Calculations on the monoclinic Zn$_{2}$Ag$_{2}$TeO$_{6}$(010) surface (space group C2/m) (thickness t = 13.8 Å) with PBEsol yield a γ$_{surf}$ of 0.60 J m⁻². With SOGGA, we obtain for a Pt$_{Co}$ center in inverse Heusler CoMn$_{2}$Ge (1 out of 8) (remark: doubtful: it includes the strain energy of another functional's geometry) a substitutional energy of 0.32 eV. Calculations on triclinic B$_{4}$Te$_{3}$SeS$_{4}$ (space group P1) with rVV10 yield a heat of formation of -0.15 eV/atom. Calculations on the trigonal RhLiKF$_{6}$(11$\bar{2}$0) surface (space group P312) (thickness t = 10.5 Å) with r2SCAN+D3(BJ) yield a valence band maximum below the vacuum level of 7.14 eV. With HISS, we obtain for monoclinic Cu$_{2}$Sc$_{5}$ (space group C2/c) an electronic density of states near the Fermi level (within about 0.4 eV) of 0.582 states/eV per atom. Calculations on the (110) surface of ScAu (space group Pm-3m) (14.2 Å film) with PBEsol yield an electronic density of states near the Fermi level (within about 0.2 eV) of 0.901 states/eV per atom. Calculations on the monoclinic CoSi(001) surface (space group P2$_{1}$/c) (thickness t = 9.0 Å) with r2SCAN yield an avg. NN distance r$_{NN}$ of 2.278 Å, an extent of the slab's atomic coordinates along the surface normal of 7.407 Å and a shortest interatomic distance d$_{min}$ of 2.244 Å. Calculations on a neutral Y vacancy in La3YIn4 (space group P4/mmm) (32-atom cell) with r2SCAN yield an electronic density of states near the Fermi level (within about 0.4 eV) of 0.736 states/eV per atom. Calculations on the orthorhombic Ru$_{2}$YCP(100) surface (space group Cmcm) (thickness t = 7.5 Å) with r2SCAN yield a vacuum work function of 4.02 eV. With r2SCAN, we obtain for AgZn2GaO4 (space group I-42m) a unit cell dimension a of 4.840 Å and a lattice constant c of 8.589 Å. Calculations on the (010) surface of In3Al2P3Sb2 (space group Cm) (8.4 Å film) with PBEsol yield a γ$_{surf}$ of 0.59 J m⁻². With r2SCAN+D3(BJ), we obtain for a P$_{S}$ center in orthorhombic NaCNS (space group Pnma) (1 out of 8) a substitutional energy of 2.36 eV. With DD-PBE0, we obtain for Se substituting for O (5-fold site) in Sr3SiO5 (space group P4/ncc) (1 in 20) a calculated largest gap near E$_{F}$ of 6.053 eV and a calculated HOMO-LUMO gap of 6.053 eV. Calculations on the (010) surface of KCNSe (space group P21/c) (11.2 Å film) with r2SCAN (remark: doubtful: the cell isn't fully relaxed) yield an EA of 1.39 eV. With r2SCAN, we obtain for a Zr$_{Sc}$ center in a sheet of InScS$_{3}$ (1 out of 4) a unit cell dimension a of 3.842 Å, a b of 6.569 Å, a thickness excluding van der Waals radii of 7.155 Å, an average of the 6 shortest interatomic distances from the doping site of 2.595 Å and a change in the in-plane area per atom of 0.831 %. With PBEsol, we obtain for rhombohedral CuIrBa$_{2}$ (space group R3m) a V/N of 33.4 A^3/atom. With r2SCAN+SOC, we obtain for tetragonal GaHg$_{2}$V (space group P4/mmm) a V/N of 17.5 A^3/atom. Calculations on the (110) surface of Nb2W6Mo3 (space group C2/m) (13.2 Å film) with r2SCAN yield a γ$_{surf}$ of 3.33 J m⁻². Calculations on the hexagonal Al$_{3}$TiHf$_{2}$(10$\bar{1}$0) surface (space group P6$_{3}$/mmc) (thickness t = 4.6 Å) with HSE06 yield a vacuum work function of 3.88 eV. With PBEsol, we obtain for orthorhombic Zn$_{2}$Cd$_{3}$SeTe$_{4}$ (space group Imm2) an electron effective mass of 0.06 mₑ. Calculations on a neutral Va$_{Ti}$ center (site 1 of 3) in monoclinic Ti$_{3}$Ta$_{2}$Zr$_{3}$Si$_{8}$ (space group Pm) (32-site supercell) with PBEsol yield an electronic density of states near the Fermi level (within about 0.4 eV) of 0.419 states/eV per atom. Calculations on the cubic InZnLaMg(110) surface (space group F$\bar{4}$3m) (thickness t = 7.7 Å) with MACE-MPA-0 (machine-learned potential) yield a γ$_{surf}$ of 0.66 J m⁻². With LDA, we obtain for a neutral Zn vacancy in Cu2ZnGeS3Te (space group Cm) (32-atom cell, from the pure elements) (remark: doubtful: it includes the strain energy of another functional's geometry) an energy of formation of 1.70 eV. Measurements on AlN (Fm-3m) find a = 4.045 Å (rock-salt (B1), X-ray powder diffraction). With r2SCAN, we obtain for cubic AlN (space group Fm$\bar{3}$m) a unit cell dimension a of 4.038 Å. With r2SCAN, we obtain for a neutral Va$_{Rb}$ center (6-fold site) in glaserite-type Ru$_{2}$NaRb$_{3}$O$_{8}$ (42-atom supercell, elemental reference states) an energy of formation of 3.82 eV. With N12, we obtain for Ca substituting for Sc in Sc2CrSbO8 (space group Cmmm) (1 in 8) (remark: doubtful: it includes the strain energy of another functional's geometry) a substitutional energy of 3.67 eV. Measurements on SrSnO3 (Pnma) find an ionisation energy of 7.923 eV (film, 11 nm, in situ UPS). With HISS, we obtain for the (110) surface of SrSnO3 (space group Cmcm) (12.2 Å film) a valence band maximum below the vacuum level of 6.30 eV. With GW (G0W0@PBEsol), we obtain for orthorhombic Au$_{2}$SrSiSe$_{4}$ (space group I222) a calculated direct band gap of 2.356 eV. With PBEsol, we obtain for a neutral Va$_{N}$ center in rhombohedral Ti$_{2}$GeN (space group R$\bar{3}$m) (28-site supercell) an electronic density of states near the Fermi level (within about 0.4 eV) of 0.667 states/eV per atom. With MACE-MPA-0 (machine-learned potential), we obtain for the tetragonal AlMnSi(001) surface (space group P4/nmm) (thickness t = 17.1 Å) a γ$_{surf}$ of 1.60 J m⁻². Calculations on a neutral Mo-on-Re antisite (site 2 of 2) in a sheet of MoReS4 (36-atom cell) with r2SCAN+SOC (remark: doubtful: a missing or small moment may come from starting with too little spin, or none) yield a vacuum work function of 4.58 eV. With HSE06, we obtain for the (110) surface of MoRu2Si (space group P4/mmm) (8.1 Å film) a vacuum work function of 4.67 eV.